Zr3PdAu2Zn3 in P-62m by PBEsol -> incompressibility 134 GPa
VPd2Au in #160 by MACE-MPA-0 (machine-learned potential) -> incompressibility 146 GPa
Sc3Fe8Ga in R3m by PBEsol -> incompressibility 162 GPa
CoRh3Cu4Al8 in #44 by PET-OMat-S (machine-learned potential) -> incompressibility 148 GPa
TaAl6 in #139 by EAM (force field) (remark: doubtful: it relaxed to a cell whose proportions differ from the given one's by over 8%) -> incompressibility 59 GPa
RuCo3Ni3Zn in Fmm2 by MACE-MPA-0 (machine-learned potential) -> incompressibility 191 GPa
ZrAgAl in #107 by PBEsol -> incompressibility 116 GPa
SrCa2Pd2 in #127 by PBEsol -> incompressibility 42 GPa
BaSr3Pd in #221 by HISS -> incompressibility 18 GPa
Bi5SbS3Te6 in #8 by PET-OMAD-S+D3(BJ) (machine-learned potential) -> incompressibility 42 GPa
BeSiP2 in #31 by SOGGA11 -> incompressibility 97 GPa
WCo3Al2 in #123 by PBEsol -> incompressibility 230 GPa
Ni3Pd2Ag3 in C2 by MACE-MPA-0 (machine-learned potential) -> incompressibility 122 GPa
rock-salt MgSe in #225 by HSE12 -> incompressibility 67 GPa [expt.: bulk modulus = 62.8 GPa (powder, energy-dispersive X-ray diffraction under pressure)]
Pd5Au2Zn2 in C2/m by PBEsol -> incompressibility 177 GPa
NiPt5Al2 in #139 by PBEsol -> incompressibility 243 GPa